DFT results

| formula | symmetry | case | functional | remark | result | experiment |
|---|---|---|---|---|---|---|
| ordered Hf0.5Ti0.5C | #166 | - | DFT-PBEsol | - | lattice constant a 3.158 Å; lattice constant c 15.39 Å | - |
| MgSiN2 | #166 | - | DFT-PBEsol | - | theoretical widest gap near the Fermi level 4.263 eV; theoretical gap between filled and empty levels 4.263 eV | MgSiN2 (wurtzite-type superstructure, orthorhombic, Pna21): band gap 5.6 eV (powder, X-ray absorption and emission spectroscopy) |
| LaNiSi(100) slab | #109 | film 6.3 angstroms in thickness | DFT-PBE | - | density of states within about 0.2 eV of the Fermi level 0.848 states/eV per atom | - |
| SrMgSeTe(11-20) slab | #160 | film 4.3 angstroms in thickness | hybrid DFT (HSE06) | - | theoretical smallest direct gap 2.857 eV | - |
| Hg3Zn2SeTe4 | Cm | (010) surface, 9.0 Å film | DFT-PBE | - | mean distance to the nearest neighbour 2.642 Å; distance between the film's outermost nuclei 7.377 Å; shortest distance between two atoms 2.424 Å | - |
| MgCoGeO4 | Imma | - | DFT-PBE | - | theoretical gap between filled and empty levels 0.763 eV | - |
| AuAgI2 | R3m | (11-20) surface, 6.8 Å film | PBE0@PBE | doubtful: the cells may differ in a second way, such as a distortion that only some of them made, so their differences needn't come from the stated change | electron affinity 3.35 eV | - |
| C49-TiSi2 | - | Ge dopant on a Si site (Ge_Si) (next to 4 Si and 4 Ti), dopant: Ge, 5% | DFT-PBE | - | lattice constant a 3.554 Å; lattice constant b 13.61 Å; lattice constant c 3.585 Å; mean distance from the doped site to its 8 nearest neighbours 2.630 Å; change in volume per atom 0.733 % | - |
| Ta3GeSi5 | - | thin (001)-oriented layer, ~13 Å thick ({0001} of the parent hexagonal lattice) | DFT-PBEsol | - | work function 4.33 eV | - |
| Te(111) slab | #221 | film 3.6 angstroms in thickness | DFT-PBEsol | - | density of states within about 0.2 eV of the Fermi level 0.796 states/eV per atom | - |
| ZrGeO4 | I41/a | (001) surface, 10.5 Å film | HSE06@PBE | - | electron affinity 2.94 eV | - |
| CoAl4 | R-3m | (10-11) surface, 4.9 Å film | PW91 | - | density of states within about 0.2 eV of the Fermi level 0.523 states/eV per atom; spin polarisation near the Fermi level -1.48 %; largest spin moment on one atom 0.902 μB | - |
| Ba4ZrSnTi2O12 | #25 | - | DFT-PBEsol | - | density 6.381 g/cm³; mean distance to the nearest neighbour 2.125 Å; lattice constant a 5.789 Å; lattice constant b 8.096 Å; lattice constant c 5.813 Å; mean distance from Sn to its 6 nearest neighbours 2.064 Å | - |
| α-GeSe | Pnma | sheet, 1 layer | hybrid DFT (HSE06) | - | ionization potential 4.79 eV | GeSe (orthorhombic (GeS-type, Pnma)): ionisation energy 5.47 eV (photoemission) |
| In2BiF | #129 | Se dopant on a Bi site (Se_Bi), dopant: Se, 12.5% | PBE+D3(BJ) | - | lattice constant a 4.080 Å; lattice constant c 12.06 Å; mean distance from the doped site to its 5 nearest neighbours 2.899 Å; change in volume per atom -1.050 % | - |
| Y9Sc2InN12 | #12 | neutral antisite Sc on the Y sublattice (Sc_Y) (site 3 of 4), 24-atom supercell, referenced to the pure elements | PET-MAD-S 1.6+D3(BJ) (machine-learned potential) | - | formation energy -0.10 eV | - |
| ScMo2Ga4 | I4/mmm | (101) surface, 4.1 Å film | DFT-PBE | - | density of states within about 0.2 eV of the Fermi level 0.671 states/eV per atom | - |
| MgZnSe2 | P3m1 | - | HSE06@PBE | - | theoretical widest gap near the Fermi level 2.735 eV; theoretical gap between filled and empty levels 2.735 eV | - |
| FeB-type MnB(001) slab | - | film 8.2 angstroms in thickness | DFT-PBE | - | work function 4.78 eV | - |
| Hf2CSi | #44 | - | DFT-PBEsol | - | density of states within about 0.2 eV of the Fermi level 0.717 states/eV per atom; mean Fermi velocity 3.344 10⁵ m/s | - |
| ordered Ga0.5Al0.5Sb0.25As0.75 | #115 | - | DFT-PBEsol | - | lattice constant a 4.108 Å; lattice constant c 11.60 Å | - |
| Sn4As3 | R-3m | (10-11) surface, 3.6 Å film | DFT-PBE | doubtful | density of states within about 0.2 eV of the Fermi level 0.359 states/eV per atom | - |
| ordered Cd0.5Hg0.5S0.5Te0.5(11-20) slab | #156 | film 8.7 angstroms in thickness | DFT-PBE | - | ionization potential 5.36 eV | - |
| CsMn2P2 | I4/mmm | (101) surface, 7.3 Å film | DFT (LDA) | - | density of states within about 0.2 eV of the Fermi level 0.529 states/eV per atom; spin polarisation near the Fermi level -47.94 %; largest spin moment on one atom 2.988 μB | - |